Simulation summary

fergusonite neodymium orthoniobate was studied in PBEsol, Reuss's bound at 300 K, where its B_R (300 K, PBEsol) equals 121.4 GPa.
AlZn7 in Fm-3m was studied in PBEsol, Reuss's bound at 300 K, where its B_R (300 K, PBEsol) equals 77 GPa.
Nb3Te4 in P6_3/m was studied in PBEsol, Reuss's bound at 300 K, where its B_R (300 K, PBEsol) equals 64.6 GPa. When Nb3Te4 (P63/m) is measured, the bulk modulus is 70 GPa (synchrotron powder X-ray diffraction in a diamond anvil cell).
Within PBEsol, Reuss's bound at 300 K, Th3Bi4 in I-43d is found to have a B_R (300 K, PBEsol) of 75 GPa.